Calculated properties

BaZn2Ni (space group R-3m) by PBEsol -> direction-averaged ρλ 13.36 10⁻¹⁶ Ω m², basal-plane ρλ 10.67 10⁻¹⁶ Ω m², c-axis resistivity–mean free path product 27.05 10⁻¹⁶ Ω m², Poisson's ratio from the Hill-averaged bulk and shear moduli 0.352, longitudinal sound speed in the polycrystalline material 3.536 km/s, isotropic aggregate V_S 1.690 km/s
In3P2As (space group Pmn21) by GFN1-xTB (tight binding) -> K_0 62 GPa
tetragonal perovskite KNbO3 by PBEsol (remark: without LO-TO splitting) -> highest optical phonon frequency at Γ 586 cm-1; vs experiment: KNbO3 (orthorhombic perovskite, Amm2): highest zone-centre phonon 600 cm⁻¹ (ceramic, 300 K, Raman)
KVCl6 (space group R-3) by r²SCAN -> frequency of the lowest Γ-point optical mode (negative values denote imaginary frequencies) 46.13 cm-1